Zn2InNbO6 [#146], ion: Mn4+ by a hybrid's calculation of manganese's light (HSE06 ΔSCF on r2SCAN+U's structure, scaled to measurement) -> Mn⁴⁺ R-line energy 1.87 eV
K2NaGaF6:Cr³⁺ at 1 GPa by our DFT code and PySCF (periodic CASCI) -> ²E energy above the ground state 1.958 eV, ⁴T_2 absorption 1.879 eV, photon energy of the emitted light 1.501 eV
CsPd4Al2Te2 [#139] by r2SCAN+rVV10 -> formation energy from the elements -0.81 eV per atom
Ge in −3.5% strained Si(001) in the presence of I (Δμ = −0.5 eV) by VASP (PBE) -> excess surface free energy per unit area 0.955 J/m2, averaged surface stress -0.677 N/m, absolute chemical potential offset from the nearest phase boundary 0.16 eV, E_segr -0.156 eV
Ba7Al10 [R-3m] by DFT (PBE) -> crystal density 3.92 g cm⁻³, energy above the convex hull of competing phases -4 meV atom⁻¹, atomisation energy per atom 3.04 eV per atom, electronic density of states at the Fermi level N(EF) 0.36 per eV per atom
α-diplatinum silicide (101) by r2SCAN meta-GGA -> workfunction 4.96 eV; vs experiment: Pt2Si (I4/mmm): work function 5.6 eV (approximate mid-value of reported values)
GaSb, doped with 10^20.53 cm⁻³ Zn, grown at 700 °C with anion share 0.8 by HSE (33% exact exchange) defect energies in mass action -> decimal logarithm of the hole number density per cubic centimetre 20.50
BaPt2Ag2 [I4/mmm] by DFT (PBE) -> formation energy from the elements -0.32 eV per atom
InPS4 [I-4], (001) surface by r2SCAN+rVV10 -> surface energy γ 0.59 J/m2
double perovskite Cs2AgInF6 [Fm-3m] by r2SCAN meta-GGA -> total magnetic moment per atom 0.00 μB/atom
Ir3Zn [#221] by r2SCAN meta-GGA -> total magnetic moment per atom 0.00 μB/atom
threefold vacancy beside Y in HfO2 at Δμ(O) = −3.9 eV by VASP (PBEsol, Makov-Payne) -> vertical excitation energy of the first trapped electron to the conduction band edge 2.32 eV, correlation energy (U) 0.713 eV, binding energy 0.765 eV
Zr3Sn2C2 [#164], compare: mixture by PBE against the same mixture -> E(compound) − E(competing-phase mixture) in DFT-PBE 35 meV atom⁻¹
Sr2O(O2) [#123] by r2SCAN+rVV10 -> average volume per atom 15.7 Å^3/atom
Ba4PdPt3 [#164] by r2SCAN meta-GGA -> total magnetic moment per atom 0.00 μB/atom
Dy3Ni2IrZn3 [#189] by r2SCAN meta-GGA (remark: 4f moments left out) -> total magnetic moment per atom 0.00 μB/atom
cristobalite-type BAsO4 [I-4] by HSE06 hybrid DFT -> computed bandgap 6.86 eV
SiC: 4H-SiC with 3 H added and 1 Si removed, in charge state +1, structure 57dfe8 by our DFT code (PBEsol) -> ΔE vs. initial structure -2.36 eV
TlSn2F5 [P21/m] by optB86b-vdW -> crystal density 5.76 g cm⁻³, energy above the convex hull of competing phases 33 meV atom⁻¹
La3ScSb2 [#115] by r2SCAN+rVV10 -> formation energy from the elements -0.99 eV per atom
Si:Ga (N_Ga = 10^18.78 cm⁻³, T_growth = 1200 °C) by VASP (PBEsol with hybrid band edges) -> decimal logarithm of the hole number density per cubic centimetre 18.68, base-10 logarithm of the equilibrium solubility in cm⁻³ 20.04, μ − μ_sat -0.570 eV
CuAsO4 [C2/c], (010) surface by r2SCAN+rVV10 -> surface energy γ 0.63 J/m2
Ge(CF)2Cl2, 130 °C by B3LYP-D3(BJ) energies with OrbMol vibrations in transition-state theory -> log10 of the selectivity toward oxide -4.20
PbThF6 [#187] by HSE06 hybrid DFT -> computed bandgap 5.91 eV
LuIrGa [Pnma], (210) surface by RPBE -> ΔE_C (RPBE) 3.03 eV, ΔE_O (RPBE) -0.74 eV, RPBE adsorption energy difference E_ads(C) − E_ads(O) 3.77 eV
Tl2Cd2O3 (001) [#12] by r2SCAN+rVV10 -> surface energy γ 0.27 J/m2
AcPd2Al [Pnma] by r2SCAN meta-GGA -> total magnetic moment per atom 0.00 μB/atom
Nd2Ru2SnC [Immm] by r2SCAN meta-GGA (remark: 4f moments left out) -> total magnetic moment per atom 0.00 μB/atom
Ba2YPaO6 [#14] by r2SCAN meta-GGA -> average volume per atom 16.7 Å^3/atom
ThCuZnGe2 [#119] by r2SCAN meta-GGA -> total magnetic moment per atom 0.00 μB/atom
Ba3IrC [#47] by r2SCAN+rVV10 -> maximum local magnetic moment 0.13 μ_B, magnetisation μ0M 0.07 T, absolute value of the spin polarization at EF 1 %, ferromagnetic stabilization energy relative to the lowest competing magnetic order 147 meV per magnetic atom
Sr3YScO6 [R-3c] by r2SCAN meta-GGA -> crystal density 5.00 g cm⁻³, energy above the convex hull of competing phases 29 meV atom⁻¹, atomisation energy per atom 6.15 eV per atom